First-principles data

Experimentally, unstrained RuAs2 (Pnnm) has a thermal conductivity of 16 W/(m K) (polycrystal, 295 K, laser flash). According to PET-OMat-S+D3(BJ) (machine-learned potential), anduoite (RuAs₂) (uniaxially strained by +3% along [001]) has a mean κ_lat (T = 300 K) of 32.48 W/(m K) and a direction-averaged lattice contribution to the thermal conductivity at 300 K with every element isotopically pure of 34.51 W/(m K).

According to r²SCAN, trigonal Ni₂ScP₂ (P3̄m1, trigonal) has a bulk elastic modulus of 141 GPa.

At the PBEsol level, hexagonal Hf₃CN₂ (P6̄2m, hexagonal) (remark: doubtful) shows a phonon-limited basal-plane resistivity at 300 K of 85.90 μΩ·cm, a phonon-limited electrical resistivity ρc at 300 K of 53.08 μΩ·cm, an EPC constant λ of 1.348 and an electronic mean free path at T = 300 K of 1.421 nm.

According to PET-OMAD-S (machine-learned potential), InAl3N2As2 (P3m1) (+1% biaxial strain in the (11-20) plane) has a strain-induced change in total energy of 1.459 meV atom⁻¹ and a mean biaxial stress (tension positive) of 1.319 GPa.

According to PBEsol+DMFT, orthorhombic Pt₂Mo (Immm, orthorhombic) (uniaxially strained by -2% along [010]) has a long-time d-shell moment in the paramagnet (maximum over sites) of 0.102 μ_B, a largest instantaneous d-electron local moment of 1.787 μ_B and a mass enhancement m*/m of 1.080.

At the PBEsol+DMFT level, monoclinic Co₃RhRu₂Ta₂ (C2/m, monoclinic) shows a long-time d-shell moment in the paramagnet (maximum over sites) of 0.338 μ_B, a largest instantaneous d-electron local moment of 1.515 μ_B and a mass enhancement m*/m of 1.416.

Experimentally, CaGeO3 (perovskite, Pnma) has a static permittivity of 25 (approximate, decompressed high-pressure phase, infrared reflectivity). At the r²SCAN level, CaGeO₃ perovskite (Pnma, orthorhombic) (-0.75% biaxial strain parallel to (100)) shows a static relative permittivity of 17.1.

According to r²SCAN, Sc2HfNbGe2 (P-4m2) (on the lattice of Sc2TiNbGe2) has a DOS near EF (about ±0.2 eV) of 0.714 states/eV per atom.

At the HSE06 level, Pb2SnSTe2 (P3m1) (+0.8% biaxial strain in the (0001) plane) shows a calculated band-gap energy of 0.79 eV.

According to HSE06, Ba4SSe3 (P4/mmm) has a calculated band-gap energy of 2.83 eV.

At the LDA level, cubic GaAu₂Mn (Fm3̄m, cubic) (lattice fixed to that of MnCu₂Ga) shows a net magnetization of 0.76 μ_B/atom.

At the PET-OMAD-S (machine-learned potential) level, Li6YLuBi4 (C2/m) shows a bulk elastic modulus of 38 GPa.

At the r²SCAN+D4 level, RbAgH2I4 (I222) shows a formation energy of -0.67 eV per atom.

According to PBEsol, tetragonal PtGdCdGe₂ (I4̄m2, tetragonal) has a DOS near EF (about ±0.2 eV) of 0.348 states/eV per atom, a spin polarisation of the electronic states near the Fermi level of -36.55 %, a G_Hill of 41.98 GPa, a Hill Young's modulus EH of 111.4 GPa, a single-crystal elastic constant C11 of 151.2 GPa and a single-crystal elastic constant C12 of 74.01 GPa.

At the r²SCAN level, rhombohedral CaBaS₂ (R3̄m, rhombohedral) shows a single-crystal elastic constant C33 of 90.15 GPa, a single-crystal elastic constant C44 of 39.38 GPa, a ν (Hill average) of 0.247, a polycrystalline longitudinal elastic wave velocity vl of 5.093 km s⁻¹, a transverse elastic wave velocity in the polycrystal of 2.954 km s⁻¹ and a Debye temperature from elastic constants of 321.8 K.

At the PBEsol level, hexagonal BiAu₂Ni₃ (P6̄m2, hexagonal) (remark: without LO-TO splitting) shows a highest optical phonon frequency at Γ of 252 cm⁻¹.

According to PBEsol, rhombohedral Zr₂MgN (R3m, rhombohedral) has a bulk resistivity × MFP, directional mean of 14.04 10⁻¹⁶ Ω m², a basal-plane resistivity scaling figure of merit (ρ0λ) of 13.15 10⁻¹⁶ Ω m², a product of resistivity and electron mean free path along the c direction of 16.25 10⁻¹⁶ Ω m², a ν (Hill average) of 0.278, a polycrystalline longitudinal elastic wave velocity vl of 5.710 km s⁻¹ and a transverse elastic wave velocity in the polycrystal of 3.166 km s⁻¹.

At the rev-vdW-DF2 level, orthorhombic Pd₅Ta (Cmmm, orthorhombic) shows a DOS near EF (about ±0.2 eV) of 0.529 states/eV per atom.

At the MACE-MPA-0 (machine-learned potential) level, triclinic Mg₂Si₃GeO₁₀ (P1̄, triclinic) shows a formation energy of -2.69 eV per atom.

According to PBEsol, orthorhombic TiYB₄ (Immm, orthorhombic) (remark: without LO-TO splitting) has a highest optical phonon frequency at Γ of 801 cm⁻¹.

At the vdW-DF3-opt2 level, Mg3Hf3NiPd5 (Cmm2) (at 4 GPa) shows a calculated band-gap energy of 0.00 eV.

At the r²SCAN level, tetragonal InNaGeO₄ (I4̄, tetragonal) shows a bulk elastic modulus of 49 GPa.

According to LDA, tetragonal NiLaO₂ (P4/mmm, tetragonal) has a net magnetization of 0.00 μ_B/atom.

According to HSE06+D3(BJ), triclinic H₂InI₃Br₂ (P1, triclinic) has a CBM effective mass of 0.73 m0.